First-principles data

Formula; Symmetry; System; Method; Remark; Result; measured
BiNaSe2; P4/mmm; -; r2SCAN; -; atomic volume 25.8 Å3/atom; -
magnesium germanium nitride (MgGeN2); P3m1; (0001)-plane biaxial strain: -2.25%; PBE+D3(BJ); -; lowest optical-branch frequency at the BZ center (negative for an imaginary mode) 147.7 cm-1; -
NbTi4CrN6; P-3m1; -; optB86b-vdW; -; "N(E) within ~0.4 eV of EF 0.442 states/eV per atom; spin polarization around the Fermi energy 2.60 %; highest spin moment of any atom 2.134 μ_B"; -
AlGaBP3; P3m1; -; PBEsol; -; formation energy -0.24 eV/atom; -
Al5Ga2P2As5; R3m; -1.5% strain applied along the [1-100] axis; PBE; -; calculated bandgap energy 1.03 eV; -
KNaF2; R-3m; -; PBE0@PBE; -; calculated bandgap energy 9.16 eV; -
ordered In0.5Ga0.5N; P3m1; -; rSCAN; -; harmonic average of the effective mass of holes over crystal directions 0.203 m0; -
W3Ge2Si4; Cm; -; PET-OMat-S (machine-learned potential); -; atomic volume 14.2 Å3/atom; -
ordered Sn0.25Ge0.375Si0.375; Cm; -2% strain applied along the [100] axis; PBEsol; doubtful: the gap is so narrow that the bands may be crossed or inverted; calculated Eg^dir 0.103 eV; -
Ni3PtSi4; Pm; (001)-plane biaxial strain: +1.5%; GFN1-xTB (tight binding); doubtful: it relaxed to a cell whose proportions differ from the given one's by over 8%; atomic volume 14.7 Å3/atom; -
CdPt2Sr2; Immm; -; PBEsol; -; atomic volume 24.2 Å3/atom; volume 24.86 Å³/atom (293 K, diffraction)
ordered AlP0.75As0.25; R3m; +0.5% strain applied along the [11-20] axis; PBEsol; doubtful; CBM effective mass 0.33 m0; -
FeNi3; R-3m; (0001)-plane biaxial strain: +3%; PW91; -; net magnetization 1.14 μB per atom; unstrained FeNi3 (Pm-3m): saturation moment per atom 1.183 μB (magnetic induction)
cubic strontium hafnate; Pm-3m; -; r2SCAN; doubtful: it includes the strain energy of another functional's geometry; formation energy -3.72 eV/atom; SrHfO3 (Pnma): formation enthalpy -426.26 kcal/mol (298 K)
boron antimonide (BSb); -; 2D sheet; PBEsol; -; calculated bandgap energy 0.33 eV; -
rock-salt cesium bromide; -; under 2 GPa pressure; LDA; -; calculated Eg^dir 4.665 eV; CsBr (CsCl type, Pm-3m) at ambient pressure: band gap 7.3 eV (mostly low-temperature values)
Sr2InTaO6; C2/m; -; PBEsol; doubtful: it includes the strain energy of another functional's geometry; formation energy -2.74 eV/atom; -
NaLiNbSe2; P3m1; -; PBE; -; N(E) within ~0.2 eV of EF 0.462 states/eV per atom; -
ordered AlP0.5As0.5; R3m; +1.5% strain applied along the [0001] axis; HSE06@PBE; -; calculated bandgap energy 2.00 eV; -
barium manganese arsenide (BaMn2As2); I4/mmm; (001)-plane biaxial strain: -0.5%; CHGNet 0.3.0 (machine-learned potential); -; "energy relative to the unstrained structure 0.134 meV/atom; mean biaxial stress (tension positive) -0.187 GPa"; -
ordered InSe0.5S0.5; Pm; -2% strain applied along the [100] axis; PBE+D3(BJ); doubtful; static dielectric constant 10.4; -
NbTiSiGe; Pmm2; (001)-plane biaxial strain: +1%; r2SCAN+rVV10; -; N(E) within ~0.2 eV of EF 0.501 states/eV per atom; -
lanthanum gallate (LaGaO3); Imma; +1.5% strain applied along the [001] axis; LDA (VWN); -; CBM effective mass 0.40 m0; -
ordered In0.5Ga0.25Al0.25N; P-4m2; -; SevenNet-l3i5 (machine-learned potential); -; atomic volume 13.5 Å3/atom; -